Calculated properties

Cu₉Zn₂Ge (P4/mmm, #123) by DFT-r2SCAN => theoretical E_gap 0.00 eV
Ga₄Al₃N₇ (R3m, #160) by DFT-HSE06 => theoretical E_gap 3.09 eV
MnReB₈ (P2/m, #10) by PET-OMat-S (machine-learned potential) => bulk modulus B0 261 GPa
GeBrF3 (Cmc21), at 3 GPa by rVV10 => theoretical E_gap 2.71 eV
palmierite-type Ba₃Nb₂O₈, -0.5% equibiaxial strain in (0001) by PET-OMat-S+D3(BJ) (machine-learned potential) => E_strained − E_unstrained 0.253 meV atom⁻¹, average in-plane stress (σxx + σyy)/2 (tensile > 0) -0.463 GPa
WCoPt₆ (Fmmm, #69) by HISS => theoretical E_gap 0.00 eV
ZnWN2 (P63/mmc) by MACE-MPA-0 (machine-learned potential) (remark: doubtful: it relaxed to a cell whose proportions differ from the given one's by over 8%) => V/N 10.2 Å³ per atom
LaAlP₂O₆ (R3̄m, #166), at p = 15 GPa by r2SCAN+D4 (remark: doubtful) => electron effective mass m* 2.79 m_0
BaGe6 (Cmcm) by DFT-r2SCAN => V/N 24.0 Å³ per atom [expt.: volume 22.73 Å³/atom (293 K, diffraction)]
CrCdO₆I (P312, #149) by MS-B86bl => largest atomic spin magnetic moment 2.789 μ_B
TiZr₂S₅Se (Cm, #8) by r2SCAN+D3(BJ) (remark: doubtful) => electron effective mass m* 0.68 m_0
LiNa₂AgO₂ (I4/mmm, #139) by DFT-PBEsol => shear modulus (VRH average) 29.63 GPa, Young's modulus (Voigt–Reuss–Hill average) 74.33 GPa, elastic stiffness coefficient c11 77.31 GPa, elastic stiffness coefficient c12 20.75 GPa, elastic stiffness coefficient c13 13.78 GPa
Ta₂RuPt (Cmmm, #65) by DFT-PBEsol => formation energy -0.48 eV per atom
SrPdCuZn (R3m, #160), same cell size and shape as SrNiCuZn by DFT-HSE06 => D(E) averaged from about 0.2 eV below to about 0.2 eV above EF 0.338 states/eV per atom, Fermi velocity averaged over the Fermi surface 7.535 10⁵ m/s
ScCr₂AlO₆ (R3, #146) by HSEsol => bulk modulus B0 243 GPa
KCdCrBr₆ (P312, #149), +1% biaxial strain parallel to (0001), zero out-of-plane strain by SevenNet-l3i5 (machine-learned potential) => E_strained − E_unstrained 0.924 meV atom⁻¹, average in-plane stress (σxx + σyy)/2 (tensile > 0) 0.421 GPa
Mg₅HgS₄Se₂ (P3m1, #156), -1.5% equibiaxial strain in (112̄0) by DFT (LDA) => electron effective mass m* 0.20 m_0
HfNb₂Ga₄ (Immm, #71) by DFT-r2SCAN => formation energy -0.39 eV per atom
Hf3ZrP4 (P3m1) by BEEF-vdW => D(E) averaged from about 0.2 eV below to about 0.2 eV above EF 0.275 states/eV per atom
HgAt₂ (I4̄2d, #122) by HISS => theoretical E_gap 1.90 eV
W3Cu2Al4 (C2/m) by DFT-r2SCAN => D(E) averaged from about 0.2 eV below to about 0.2 eV above EF 0.592 states/eV per atom
Cs2LiRhF6 (P-3m1), -2% uniaxial strain along [11-20] by DFT-PBEsol => mean ε_trans 0.534 %
monoclinic Nb₁₂WO₃₃ by AK13 => theoretical direct band gap 2.683 eV
Nb₄W₂CoNi (R3̄m, #166) by DFT-r2SCAN => mass density 11.21 g/cm³, avg. NN distance rNN 2.733 Å, unit-cell edge length a 4.480 Å, cell length c 21.92 Å, average distance from the Ni site to its 8 nearest neighbors 2.750 Å